Calculated properties

Compound	Symmetry	Case	Functional	Remark	Result	experimental value
Mg2SeS3	P21	-	HSE06 hybrid DFT	-	calculated energy band gap 3.11 eV	-
ZnMo2O7	P21	-	r2SCAN meta-GGA	-	formation energy per atom -1.97 eV/atom	-
Pt11Ge6	Amm2	(231) surface	DFT (PBEsol)	-	surface energy 1.36 J/m2	-
Ca₆Mg₁₉Sn₄	F-43m	-	a learned potential, on a structure that the potential relaxed and DFT didn't	-	MLIP-relaxed volume (no DFT relaxation) 26.01 Å³ per atom; MLFF formation energy E_form of the MLFF-optimised structure without DFT re-optimisation -0.138 eV/atom; MLIP energy above competing phases (MLIP-relaxed structure, no DFT relaxation) 147 meV per atom	-
I₁₂NaRuSc₆	R3	-	r2SCAN+rVV10	the magnetic order is undecided	largest site-resolved magnetic moment 0.25 μB; net magnetization 0.00 T	-
Bi₂Zr(101)	Pnma	-	r2SCAN meta-GGA	-	E_vac − EF 3.94 eV	-
BiClF₂In₂O₃	Pbcm	-	r2SCAN+rVV10	-	crystal density 7.10 g/cm3; decomposition energy ΔEd (compound minus competing phases) 28 meV per atom; cohesive energy of the solid 4.21 eV/atom	-
double perovskite Ba₂NbO₆Sc	-	-	HSE06 hybrid DFT	-	calculated Eg (direct) 4.23 eV	-
hexagonal zinc metatitanate	-	-	r2SCAN+U+rVV10	-	compression modulus 199 GPa	-
Na7AuSi4O12	P1	-	r2SCAN meta-GGA	-	formation energy per atom -2.37 eV/atom	-
NaO₆RbTa₂	P4/mmm	-	r2SCAN meta-GGA	-	compression modulus 209 GPa	-
As₂Ge₂Hf₃Ta₂	Pnma	-	r2SCAN meta-GGA	-	total magnetic moment per atom 0.00 μ_B/atom	-
La₂O₄Zn(105)	I4/mmm	-	r2SCAN meta-GGA	-	surface energy 0.85 J/m2	-
gallium antimonate	P2₁/c	-	r2SCAN meta-GGA	-	mean atomic volume 10.8 Å³ per atom	-
MnGa3Nb11WO36	P1	-	r2SCAN meta-GGA	-	calculated energy band gap 1.59 eV	-
SrGeO2(OH)2	Fdd2	-	r2SCAN meta-GGA	-	formation energy per atom -1.98 eV/atom	-
Cu2CdGe4S10	I-42d	-	HSE06 hybrid DFT	-	calculated Eg (direct) 2.40 eV; calculated E_gap with SO coupling 2.39 eV	-
OTi₃	P312	-	r2SCAN meta-GGA	-	G-modulus 75 GPa; Young modulus 195 GPa	-
BCrGa	Cmcm	-	r2SCAN meta-GGA	the magnetic order is undecided	largest site-resolved magnetic moment 0.54 μB; net magnetization 0.00 T; abs((N_↑ − N_↓)/(N_↑ + N_↓)) at EF 0.00 %; magnetic energy difference ΔE = E_other − EFM (lowest-energy other order) -2 meV per magnetic atom	-
BC8 elemental tin	-	-	r2SCAN+rVV10	-	mean atomic volume 31.6 Å³ per atom	Sn (I41/amd): volume = 27.05 Å³/atom (diffraction)
BeS₄Zn₃	R3m	-	r2SCAN meta-GGA	-	calculated energy band gap 3.17 eV	-
K₄SSe	P4/mmm	-	HSE06 hybrid DFT	-	calculated energy band gap 3.09 eV	-
O₄V₂Zn	I4₁/a	-	r2SCAN+U	-	total magnetic moment per atom 0.00 μ_B/atom	-
Al₂As₂TeZn	Cc	-	derived from a search for surface states (r2SCAN)	-	surface band gap as a percentage of the bulk gap at the semi-local level 85 %	-